DFT results

crystal  symmetry  case  method  remark  result  experimental value
Sc3CuGa3Ge2  P-62m  -  r2SCAN  -  density 5.934 g/cm³; mean distance to the nearest neighbour 2.613 Å; lattice constant a 6.747 Å; lattice constant c 3.924 Å; mean distance from the Cu site to its 9 nearest neighbours 2.594 Å  -
ordered HgS0.5Se0.5  R3m  R3m-ordered, unlike-pair fraction 12%  Stillinger-Weber (force field)  -  volume 27 Å³/atom  -
Ti6Al2O  P-3m1  at 6 GPa  vdW-DF-cx  -  volume 14 Å³/atom  -
Ga3 Pu1  Pm-3m  -  PBEsol  -  density of states within about 0.4 eV of the Fermi level 1.090 states/eV per atom  -
B1 In1 N2  P3m1  -  QSGW  -  calculated band gap 2.3 eV  -
TiV2NbO8  C222  -  HSEsol  -  largest spin moment on one atom 1.464 μB  -
CdSe  P63/mmc  started as NiAs type  LDA  -  elastic constant C33 130.5 GPa; elastic constant C44 13.96 GPa; Poisson's ratio (Hill average) 0.394; longitudinal speed of sound in a polycrystal 3.802 km/s; transverse speed of sound in a polycrystal 1.591 km/s; elastic Debye temperature 190.3 K  CdSe (P63mc): Poisson's ratio = 0.37, longitudinal speed of sound = 3.86 km/s (300 K), transverse speed of sound = 1.622 km/s (polycrystal, 295 K, ultrasonic pulse-echo), Debye temperature = 181.7 K (at 0 K)
inverse perovskite Ti3InN  -  under uniaxial strain of -0.8% in the [001] direction  PBEsol  -  energy relative to the unstrained cell -0.184 meV/atom; uniaxial stress, positive in tension 0.018 GPa  -
Mg3LaSc2  P4/mmm  -  SevenNet-l3i5 (machine-learned potential)  doubtful: it relaxed to a cell whose proportions differ from the given one's by over 8%  formation energy -0.1 eV/atom  -
Pt1 Sr3  P6_322  -  r2SCAN  doubtful: the average over energy may be far from the value at the Fermi level itself, and can even change the other way  density of states within about 0.2 eV of the Fermi level 0.568 states/eV per atom  -
carbon diselenide  Pa-3  under an applied pressure of 1 GPa  r2SCAN+D3(BJ)  -  enthalpy relative to the R-3c structure -2.120 meV/atom  -
AgIn3Sb2Te2  P-4m2  -  r2SCAN  -  elastic constant C44 23.00 GPa; Poisson's ratio (Hill average) 0.323; longitudinal speed of sound in a polycrystal 3.441 km/s; transverse speed of sound in a polycrystal 1.761 km/s; elastic Debye temperature 180.1 K  -